r2SCAN0 gives In2Li2GeS6 (space group Cc, monoclinic) a cell volume per atom of 22.8 Å^3/atom. In the lab, it shows a volume of 22.29 Å³/atom (296 K, diffraction).

hybrid DFT (HSE06) gives chalcopyrite AGS an a of 5.770 Å and a unit-cell parameter c of 10.461 Å. In experiments on it, a = 5.757 Å.

RPA predicts that zinc-blende GaSb (space group F-43m) (on the r2SCAN+rVV10 structure) has a cohesive energy per atom of 2.96 eV per atom. In the lab, it shows a cohesive energy of 139 kcal/mol (four-coordinate structure).

DFT-PBEsol gives manganese selenophosphate (space group R-3, rhombohedral) a formation energy from the elements of -0.21 eV per atom.

SCAN gives HfB2O5 (space group P21/c) an a of 4.367 Å, a lattice constant b of 6.886 Å, a unit-cell parameter c of 8.948 Å and an interaxial angle β of 90.72 deg. Measurements on HfB2O5 (P21/c) find a = 4.385, b = 6.906, c = 8.976 Å (X-ray diffraction, on the paper's own axes).

DFT (LDA) predicts that B2 IrSc (space group Pm-3m, cubic) has a formation energy from the elements of -1.05 eV per atom. In experiments on IrSc (Pm-3m), the formation enthalpy is -179.4 kJ/mol, or -0.9297 eV/atom (powder, direct synthesis calorimetry).

SCAN predicts that AlB2-type HfB2 (space group P6/mmm) has a cell volume per atom of 9.8 Å^3/atom. Experimentally, HfB2 (P6/mmm) has a volume of 9.90 Å³/atom (diffraction).

DFT (r2SCAN) gives NbCo3 intermetallic (space group P6_3mc, hexagonal) a cell volume per atom of 12.6 Å^3/atom.

r2SCANh predicts that BaLa2In2Se7 (barium lanthanum indium selenide) (space group Pbam, orthorhombic) has a calculated lowest direct bandgap of 1.74 eV.

PBE0 gives SiS2-type beryllium dichloride a calculated lowest direct bandgap of 8.48 eV.

MS2 gives WAl4 (space group Cm) a formation energy from the elements of -0.14 eV per atom.

hybrid DFT (HSE06) gives cotunnite-type barium dihydride a cell volume per atom of 18.4 Å^3/atom. As measured, it has a volume of 18.54 Å³/atom (diffraction).

r2SCAN+rVV10 predicts that B2 RuSc has an a of 3.183 Å. As measured, it has a = 3.203 Å (CsCl type).

HSEsol gives arsenous iodide (space group R-3, rhombohedral) a cell volume per atom of 38.5 Å^3/atom. Experimentally, it has a volume of 40.19 Å³/atom (diffraction).

r2SCANh gives MgBr2 (space group P-3m1) a calculated lowest direct bandgap of 5.90 eV. In the lab, it shows a band gap of 8.2 eV.

r2SCANh gives Nb2AlC MAX phase (space group P63/mmc) an a of 3.100 Å and a unit-cell parameter c of 13.907 Å. As measured, it has a = 3.103, c = 13.83 Å.

r2SCANh gives CrSb2 (space group Pnnm) a Debye temperature θD of 292 K. When it is measured, the Debye temperature is 290 K (marcasite/loellingite type, 90 K, calorimetric, maximum of the temperature-dependent Debye temperature).

revTPSS gives hcp technetium (space group P6_3/mmc, hexagonal) a second-order elastic constant C33 of 597 GPa, a second-order elastic constant C44 of 138 GPa and a second-order elastic constant C66 of 139 GPa.

DFT (r2SCAN) gives chalcopyrite zinc germanium diphosphide an ε(0) of 12.2. In experiments on it, the static permittivity is 11.48 (chalcopyrite).

revTPSS gives sodium ferrite (space group Pna2_1, orthorhombic) (remark: in its own antiferromagnetic order) a magnetic moment of 0.00 μB per atom. Experiment gives NaFeO2 (R-3m) a saturation moment per atom of 1.25 μB (in a saturating field, pulsed-field magnetization to 25 T).

AM05 gives ZnTe (space group F-43m) a longitudinal wave velocity vl of 3.76 km s⁻¹, a transverse sound speed cT of 2.09 km s⁻¹ and a Debye temperature θD of 225 K. Measurements on it find a longitudinal speed of sound of 3.8 km/s (298 K) and a Debye temperature of 223 K (zincblende, from elastic constants, low-temperature limit).

vdW-DF-cx gives rutile FeF2 (space group P42/mnm) an isotropic modulus of rigidity of 31.0 GPa, a Young's modulus (isotropic average) of 84.6 GPa, a Poisson's ratio of a randomly oriented polycrystal of 0.362, a second-order elastic constant C11 of 115 GPa, a second-order elastic constant C12 of 93.2 GPa and a second-order elastic constant C13 of 87.7 GPa. In the lab, it shows a C11 of 121.1 GPa (298 K), a C12 of 92.75 GPa (298 K) and a C13 of 88.81 GPa (298 K).

G0W0 and the Bethe-Salpeter equation, for the lowest exciton, which may be dark or indirect gives Na2CdSnS4 (sodium cadmium tin sulfide) (space group C2, monoclinic) (on the r2SCAN+rVV10 structure) a calculated optical bandgap (Eg^opt) of 3.34 eV.

r2SCAN+rVV10 gives trirutile zinc tantalate a cohesive energy per atom of 6.77 eV per atom.

AM05, Reuss's bound, as under hydrostatic pressure gives BiMn2O5 (space group Pbam) a K0 of 143 GPa. Measurements on it find a bulk modulus of 138 GPa (synchrotron powder XRD in diamond anvil cell).

DFT (LDA) predicts that NbFeSb (space group F-43m) has a cell volume per atom of 16.6 Å^3/atom.

BLYP gives Bi2ZnB2O7 (space group Pba2) an isotropic modulus of rigidity of 43.2 GPa, a Young's modulus (isotropic average) of 109 GPa, a Poisson's ratio of a randomly oriented polycrystal of 0.267, a second-order elastic constant C11 of 143 GPa, a second-order elastic constant C12 of 43.2 GPa and a second-order elastic constant C13 of 50.1 GPa.

r2SCAN+D3 gives rock-salt lithium bromide an isotropic modulus of rigidity of 20.8 GPa, a Young's modulus (isotropic average) of 50.7 GPa, a Poisson's ratio of a randomly oriented polycrystal of 0.220, a second-order elastic constant C11 of 54.7 GPa, a second-order elastic constant C12 of 17.9 GPa and a second-order elastic constant C13 of 17.9 GPa. Experiment gives it a shear modulus of 15.02 GPa (NaCl structure, polycrystal, 298 K, Voigt-Reuss-Hill average of single-crystal constants, from single-crystal elastic constants), a Young's modulus of 37.67 GPa (NaCl structure, polycrystal, 298 K, Voigt-Reuss-Hill average of single-crystal constants, from single-crystal elastic constants), a Poisson's ratio of 0.253 (rock salt, 295 K, Hill average of single-crystal elastic constants, ultrasonic pulse), a C11 of 39.4 GPa (300 K) and a C12 of 18.7 GPa (NaCl structure, single crystal, 298 K, adiabatic, ultrasonic).

revPBE, Reuss's bound, as under hydrostatic pressure predicts that dreyerite (bismuth orthovanadate) has a K0 of 93 GPa. In the lab, BiVO4 (C2/c) shows a bulk modulus of 150 GPa.

vdW-DF-cx gives fluorite-type strontium dichloride (space group Fm-3m, cubic) a calculated lowest direct bandgap of 5.48 eV. As measured, it has a band gap of 7.5 eV.

revPBE+D3 gives HoIr (space group Pm-3m) a formation energy from the elements of -0.82 eV per atom. When it is measured, the formation enthalpy is -161 kJ/mol (298 K, high temperature calorimetry).

DFT (r2SCAN) predicts that alpha-arsenic(III) telluride has a cohesive energy per atom of 2.51 eV per atom. When As2Te3 (C2/m) is measured, the cohesive energy is 2.64 eV per atom (heats of formation).